First-principles data

HSE run on orthorhombic LiCo2O4 (Imma), Na at the Li position, sublattice concentration 1/4 finished: M_tot per cell = 0.000 μB, largest local magnetic moment (spin contribution) = 2.985 μB
r²SCAN run on Mg2Ag, thin (001)-oriented layer, approx. thickness 10 Å, Zn instead of the outermost Mg finished: WF = 3.83 eV
GGA-PBEsol run on Fe2CoO3, thin (001)-oriented layer, approx. thickness 13 Å, Sn instead of the outermost Fe finished: net spin moment = 1.17 μB per atom
HSE06@PBE run on rhombohedral SrCaBr4(11-20) surface (R-3m), 5.2 Å slab finished: E_vac − E_CBM = 2.03 eV
GGA-PBE run on orthorhombic Co9Cu (Amm2) finished: ΔHf = 0.04 eV atom⁻¹
HSE06@PBE run on BN (P-6m2), sheet, 3 layers finished: E_vac − E_CBM = 0.83 eV; vs lab value: BN (cubic, F-43m): electron affinity = -0.3 eV
GGA-PBE run on trigonal SnGe15 (P3m1), As at the Ge position (site 5 of 15), sublattice concentration 1/45 (remark: doubtful: it includes the strain energy of another functional's geometry) finished: ΔE_sub = 0.35 eV
GGA-PBE run on hexagonal Na3P(0001) surface, 13.3 Å slab finished: mean nearest-neighbor separation = 2.900 angstrom, slab thickness d between the centres of the outermost atoms = 11.69 angstrom, smallest interatomic separation = 2.869 angstrom
LDA run on orthorhombic SnMgO2 (Aem2) finished: volume = 13.0 Å³ per atom
PET-OMat-S (machine-learned potential) run on PtAg3Cu4 (R3m) finished: volume = 14.6 Å³ per atom
GGA-PBEsol run on orthorhombic GaAl2Sb3(010) surface (Imm2), 13.1 Å slab finished: surface energy per unit area = 0.66 J/m^2
PW91 run on orthorhombic NiSi(001) surface (Pmmn), 9.4 Å slab finished: WF = 4.19 eV; vs lab value: NiSi (Pnma): work function = 4.84 eV (approximate value)
HSE06@PBE run on Zn4S2SeTe (Cm), (010) surface, 8.1 Å film finished: theoretical minimum direct band gap = 2.956 eV
r2SCAN+rVV10 run on Ag3Sb (Pmmn), Si substituting for Sb, under +2% of biaxial strain in the (010) plane, 25% Si finished: DOS near EF (about ±0.4 eV) = 0.238 states/eV per atom
PBEsol0 run on hexagonal Sn3Si3N8 (P-6), O at the N position (next to 3 Si), sublattice concentration 1/16 (remark: doubtful) finished: M_tot per cell = 0.000 μB, largest local magnetic moment (spin contribution) = 0.000 μB
GGA-PBE run on cubic PdSe2(111) surface, 3.6 Å slab finished: mean nearest-neighbor separation = 2.386 angstrom, slab thickness d between the centres of the outermost atoms = 1.812 angstrom, smallest interatomic separation = 2.333 angstrom
r²SCAN run on ZnTe, thin (10-10)-oriented layer, ca. 7 Å thick finished: theoretical bandgap energy = 2.25 eV
revPBE run on tetragonal PtNiSi2(110) surface (P4mm), 4.6 Å slab finished: theoretical bandgap energy = 0.00 eV
LDA run on trigonal CdZnSSe(11-20) surface (P3m1), 4.1 Å slab finished: E_vac − E_CBM = 3.77 eV
PET-MAD-S 1.6 (machine-learned potential) run on monoclinic SnSi3Ge3C (Cm) finished: Hill-averaged shear modulus GH = 47.72 GPa, VRH Young's modulus = 120.0 GPa, maximum zone-centre vibrational frequency of the computational cell = 621.4 cm-1, Hill-averaged Poisson ratio = 0.257, empirically predicted hardness HV = 7.205 GPa, polycrystalline P-wave velocity = 5.653 km/s
vdW-DF-cx run on rhombohedral ScInAl2O6 (R3) finished: ΔHf = -2.94 eV atom⁻¹
PET-MAD-S 1.6 (machine-learned potential) run on tetragonal AgSn2(110) surface (I4/mmm), 9.1 Å slab finished: surface energy per unit area = 0.47 J/m^2
HSE run on orthorhombic Ga3Al2AsSb4 (Imm2) finished: theoretical width of the largest electronic gap close to EF = 1.081 eV, theoretical energy gap between occupied and unoccupied states = 1.081 eV
HSEsol run on ilmenite-type ZnTiO3 (R-3), (0001) surface, 18.4 Å film finished: ionization energy = 7.43 eV
rev-vdW-DF2 run on orthorhombic GeS (Pnma), 2D slab, 1L finished: E_vac − E_CBM = 3.54 eV; vs lab value: GeS (Pnma): electron affinity = 4.11 eV (photoemission ionisation energy minus band gap)
revTPSS run on orthorhombic YSc4N5 (Immm) finished: theoretical energy gap between occupied and unoccupied states = 0.000 eV
GGA-PBE run on rutile-type ZrO2(100) surface (P42/mnm), 12.3 Å slab finished: theoretical bandgap energy = 3.67 eV; vs lab value: bulk ZrO2 (phase not stated): band gap = 5.8 eV (indirect)
GGA-PBEsol run on monoclinic Ba2BiSb2 (C2/m), neutral Sb monovacancy, relative to the pure elements, supercell of 25 atoms finished: formation enthalpy = 1.01 eV
GGA-PBE run on cubic Mn3Si (Fm-3m) (remark: doubtful) finished: DOS near EF (about ±0.4 eV) = 0.775 states/eV per atom, spin polarisation near the Fermi level = 81.60 %, largest local magnetic moment (spin contribution) = 2.523 μB; vs lab value: ordered moment = 0.2 μB (Heusler type, for Mn, Mn II site, approximate)
LDA run on tetragonal Cd2HgTe3 (I-4m2), neutral Hg monovacancy, relative to the pure elements, supercell of 30 atoms finished: formation enthalpy = 1.83 eV
revPBE run on cubic perovskite KBiO3 (Pm-3m) (remark: doubtful) finished: DOS near EF (about ±0.4 eV) = 0.333 states/eV per atom
GLLB-SC run on trigonal Si3H (P-3m1), 2D slab, 1L finished: conduction-band effective mass = 0.22 m0